DFT results

* rhombohedral BaSr4O5 (space group R-3m): r²SCAN density 5.25 g/cm³, energy above competing phases 14 meV/atom, cohesive energy 5.26 eV/atom
* monoclinic C6H4O4N2 (space group P2_1/c): r2SCAN+rVV10 bulk modulus 16 GPa
* rhombohedral Sr7MnZr8(BO3)16 (space group R-3): r2SCAN0 volume 11.9 Å³/atom
* cubic Li2NiSi (space group F-43m): r²SCAN bulk modulus 90 GPa
* MgPtBi (space group F-43m), (110) surface: r²SCAN surface energy 0.84 J/m2
* LaNiZn (space group P-62m), (10-10) surface, no spin: r²SCAN surface energy 1.09 J/m2
* monoclinic Y3In5S12 (space group P2_1/m): DD-RSH-CAM with spin-orbit coupling theoretical excess of the least direct gap over the band gap by DD-RSH-CAM 0.09 eV
* zinc-blende AlP: r²SCAN volume 20.5 Å³/atom
* (100) tetragonal Sr3GeO5 surface (space group I4cm): r²SCAN surface energy 0.98 J/m2
* orthorhombic Bi2Fe2Al2O9 (space group Pbam): r²SCAN volume 12.9 Å³/atom
* monoclinic Zr5NbC5 (space group C2/m): r2SCAN, for its lowest face surface energy 1.58 J/m², work function 3.30 eV
* (21-31) rhombohedral Dy2Fe14Al3 surface (space group R-3m): r²SCAN surface energy 1.95 J/m2
* orthorhombic RbInTe (space group Cmcm): r2SCAN+rVV10 magnetic moment 0.00 μB/atom
* PbSb2O6-type SrSb2O6: HSE volume 14.5 Å³/atom [observed: volume = 14.35 Å³/atom (294 K, diffraction)]
* rhombohedral Sb2TeSe2 (space group R-3m): r2SCAN+rVV10 bulk modulus 34 GPa
* (0001) shandite-type Ni3In2Se2 surface: the study of adsorption in HSE06 (starting from r2SCAN's structures) adsorption energy of H by HSE06 -0.276 eV, adsorption energy of CO by HSE06 -0.70 eV, adsorption energy of H less that of CO by HSE06 0.42 eV
* Mg2GeO4 (space group Imma): HSE theoretical band gap 4.92 eV [observed: Mg2GeO4 (spinel, Fd-3m): optical gap = 5.1 eV (film, spectroscopic ellipsometry)]
* Ni5B2 (space group C2/c), interstitial O: r²SCAN binding energy of one added O atom -0.39 eV, volume that one added O atom takes up 7.7 Å³, change of the cell's net moment with one O atom added 0.00 μB
* monoclinic VS3 (space group P2_1/m), u: 7.5, double counting: following, kelvin: 600: r2SCAN+DMFT at 600 K with U = 7.5 eV magnetic ions' share of the states at the poorer edge of the gap by DMFT, taken as 0 if there is no gap or a wide band sets it 0.00 %
* tetragonal TaNb8 (space group I4/mmm), Yb at infinite dilution: r²SCAN heat of solution of Yb 1.76 eV, heat of solution of Yb at saturation 1.76 eV, change of volume by one atom of Yb 6.8 Å³
* tetragonal Ba2CoSi2O7: r2SCANh theoretical band gap 3.98 eV
* Ca2Au6Sb (space group P-3m1), compare: mixture: BEEF-vdW against the same mixture relaxed again energy in BEEF-vdW above the mixture of its competing phases 12 meV per atom
* Hg8Cd7NiO16 (space group C2/m), (010) surface: r²SCAN surface energy 0.54 J/m2
* orthorhombic BaSiN2 (space group Cmce): the study of doping limits (r2SCAN, against HSE06's band edges) n-type doping limit below the conduction-band bottom 0.64 eV, p-type doping limit above the valence-band top 0.11 eV